Q: What does hybrid DFT (HSE06) give for Rh substituting for Ti in Ba2TiO4 (P21/c) (1 in 4)?
A: The substitutional energy is 9.29 eV.

Q: What does hybrid DFT (HSE06) give for TlMnAlF6 (P312)?
A: The calculated max. energy gap near EF is 5.370 eV, the calculated energy of the lowest unoccupied state relative to the highest occupied state is 5.370 eV and the largest atomic spin magnetic moment is 4.475 μB.

Q: What does DFT-PBEsol give for Pd3Rh4PtAg4 (Cm)?
A: The near-Fermi-level density of states (DOS, window half-width ≈ 0.4 eV) is 1.255 states/eV per atom, the VRH shear modulus G is 73.41 GPa, the Young's modulus E in the Hill approximation is 195.9 GPa, the maximum zone-centre vibrational frequency of the computational cell is 232.9 cm^-1, the mixing energy relative to RhPtAg and PdRhAg in the P2/m structure is -2.454 meV per atom and the Poisson's ratio (Voigt–Reuss–Hill average) is 0.335.

Q: What does DD-PBE0 give for a neutral N interstitial in LaZrNO2 (Pnma) (40-atom cell)?
A: The calculated max. energy gap near EF is 2.047 eV, the calculated energy of the lowest unoccupied state relative to the highest occupied state is 2.047 eV, the net spin magnetisation per cell is 1 μB and the largest atomic spin magnetic moment is 0.222 μB.
Experiment gives undoped LaZrNO2 (Pnma) a band gap of 2.8 eV.

Q: What does rev-vdW-DF2 give for Br replacing Te in NbMoSe2Te2 (P-6m2) (1/8 substitution) (remark: doubtful: the cell may not be fully relaxed)?
A: The near-Fermi-level density of states (DOS, window half-width ≈ 0.4 eV) is 0.392 states/eV per atom.

Task: estimate the DFT-PBEsol result for a neutral Hf monovacancy in HfAt4 (P-1) (30-atom supercell, Hf-rich conditions) (remark: doubtful: it includes the strain energy of another functional's geometry).
Answer: formation energy 3.89 eV

Q: What does DFT-PBEsol give for ZrPdIn2 (P4/mmm)?
A: The formation energy from the elements is -0.49 eV/atom.

Q: What does DFT (r2SCAN) give for P replacing N (next to 2 Ga and 2 In) in InGa3N4 (Pmm2) (1/16 substitution)?
A: The substitutional energy is 1.75 eV.

Task: estimate the MACE-MPA-0 (machine-learned potential) result for Zn3Cd5S8 (Cm).
Answer: VRH shear modulus G 20.39 GPa, Young's modulus E in the Hill approximation 54.57 GPa, maximum zone-centre vibrational frequency of the computational cell 300.8 cm^-1, mixing energy relative to ZnS and CdS in the P63mc structure 14.98 meV per atom, Poisson's ratio (Voigt–Reuss–Hill average) 0.338 and longitudinal wave velocity of the polycrystalline aggregate 4.342 km/s

Q: What does DFT (r2SCAN) give for the (010) surface plane of LaCrS3 (Pnma) (film thickness 5.7 Å)?
A: The E_surf is 1.01 J m⁻².

Task: estimate the hybrid DFT (HSE06) result for Ti3CoIr2Rh3Al3 (Imm2).
Answer: volume 13.7 Å^3/atom

Q: What does DFT (r2SCAN) give for the (101) surface of Rb2TiCl4Br2 (I4/mmm) (11.7 Å film)?
A: The E_vac − E_CBM is 4.54 eV.

Q: What does hybrid DFT (HSE06) give for Cd substituting for Al in Zr2InAl (P4/mmm) (1 in 8) (remark: doubtful: it includes the strain energy of another functional's geometry)?
A: The substitutional energy is 0.97 eV.

Q: What does MVS give for the (100) surface plane of Mg2LaPd (Cmcm) (film thickness 10.7 Å)?
A: The near-Fermi-level density of states (DOS, window half-width ≈ 0.2 eV) is 0.678 states/eV per atom.

Task: estimate the MS1 result for the (010) surface plane of WMo2Ge6 (Immm) (film thickness 16.4 Å).
Answer: near-Fermi-level density of states (DOS, window half-width ≈ 0.2 eV) 0.471 states/eV per atom

Task: estimate the DFT (r2SCAN) result for the (100) surface of Ta3Mo (I4/mmm) (9.2 Å film).
Answer: work function Φ 4.74 eV

Task: estimate the optPBE-vdW result for Au7Al3 (P63mc).
Answer: near-Fermi-level density of states (DOS, window half-width ≈ 0.4 eV) 0.283 states/eV per atom

Q: What does DFT (r2SCAN) give for BaZnSe2 (P4_2/m)?
A: The formation energy from the elements is -1.49 eV/atom.

Q: What does hybrid DFT (HSE06) give for the (110) surface plane of ScHfZn2 (Fm-3m) (film thickness 4.6 Å)?
A: The calculated band gap Eg is 0.00 eV.

Q: What does DFT-PBEsol give for CaMgN12 (F222)?
A: The incompressibility is 57 GPa.

Q: What does vdW-DF2 give for V7Ru (I4/mmm) (remark: doubtful: it includes the strain energy of another functional's geometry)?
A: The formation energy from the elements is -0.13 eV/atom.

Task: estimate the HSE12s result for the (110) surface plane of Mg4MnPd5 (P4/mmm) (film thickness 8.5 Å) (remark: not the ground state; doubtful).
Answer: near-Fermi-level density of states (DOS, window half-width ≈ 0.2 eV) 0.294 states/eV per atom

Task: estimate the r2SCAN+D3(BJ) result for a neutral Se monovacancy (site 2 of 3) in InGaSeTe (P3m1) (36-atom host supercell).
Answer: calculated max. energy gap near EF 0.573 eV and calculated energy of the lowest unoccupied state relative to the highest occupied state 0.573 eV

Q: What does MACE-MPA-0 (machine-learned potential) give for Mn2Fe3Pt2Ni3 (P4mm) (remark: not the ground state; without LO-TO splitting)?
A: The highest phonon wavenumber at q = 0 (without LO–TO splitting) is 240 cm^-1.

Task: estimate the HISS result for an isolated sheet of TaSe2.
Answer: work function Φ 5.69 eV

Task: estimate the SevenNet-0 (machine-learned potential) result for Si4As3NO2 (P1).
Answer: incompressibility 40 GPa

Task: estimate the DFT (r2SCAN) result for SrMg5Zn2 (Immm).
Answer: unit-cell parameter a 4.276 Å, b 8.296 Å and unit-cell parameter c 10.73 Å

Q: What does r2SCAN+D3(BJ)-ATM give for the (001) surface plane of PdIn (P2_13) (film thickness 5.2 Å)?
A: The work function Φ is 4.45 eV.

Q: What does hybrid DFT (HSE06) give for the (100) surface plane of InMnF3 (Ama2) (film thickness 6.1 Å) (remark: not the ground state)?
A: The magnetization M is 1.00 μ_B/atom.

Task: estimate the MACE-MPA-0 (machine-learned potential) result for NaLiMgCoF6 (R3).
Answer: elastic constant C44 36.13 GPa, maximum zone-centre vibrational frequency of the computational cell 465.2 cm^-1, mixing energy relative to Li2MgCoF6 and Na2MgCoF6 in the R3 structure 12.54 meV per atom, Poisson's ratio (Voigt–Reuss–Hill average) 0.274, longitudinal wave velocity of the polycrystalline aggregate 5.894 km/s and polycrystalline transverse sound velocity 3.290 km/s

Q: What does DFT (r2SCAN) give for the (11-20) surface plane of Hf2C (R-3m) (film thickness 4.9 Å)?
A: The work function Φ is 3.35 eV.

Task: estimate the r2SCAN+rVV10 result for Sc3Zr3FeBi2 (P-62m).
Answer: formation energy from the elements -0.39 eV/atom